BiGa3LiTl3 (P4mm, tetragonal) by r2SCAN (remark: doubtful: it includes the strain energy of another functional's geometry) → E_f 0.00 eV/atom
Cd3S5SeZn3 (P3m1, trigonal) by PBEsol → E_f -0.67 eV/atom
rhombohedral AlLaO3 (R-3c, rhombohedral) by PBEsol → E_f -3.42 eV/atom [observed: formation enthalpy = -3588 kJ/mol for La2Al2O6 (298 K)]
Hf2V2S3Se5, sheet by LDA (remark: doubtful: it includes the strain energy of another functional's geometry) → E_f -1.10 eV/atom
TaRhCo2 (P4/mmm) by PBE (remark: doubtful: it includes the strain energy of another functional's geometry) → E_f -0.32 eV/atom
Sr2NbTiO6 (I4/m) by SevenNet-l3i5 (machine-learned potential) → E_f -2.96 eV/atom
AsLi3O4 (I4/mmm, tetragonal) by SevenNet-0 (machine-learned potential) → E_f -1.72 eV/atom [observed: AsLi3O4 (Pmn21): formation enthalpy = -1702 kJ/mol, or -2.205 eV/atom (298 K, Barin's thermochemical tables)]
NbO6Pb2Sc (P4/mmm, tetragonal) by PBE → E_f -2.26 eV/atom
Cu3NaRu2S6 (C2/m, monoclinic) by WC → E_f -0.28 eV/atom
NiMo (Pm-3m) by MACE-MPA-0 (machine-learned potential) → E_f 0.29 eV/atom
B3FeNi2 (C2/m, monoclinic) by PBE → E_f -0.29 eV/atom
CrB-type SiYb by PET-OMat-S (machine-learned potential) → E_f -0.82 eV/atom [observed: formation enthalpy = -102.2 kJ/mol (298 K, Knudsen effusion mass spectrometry and weight loss)]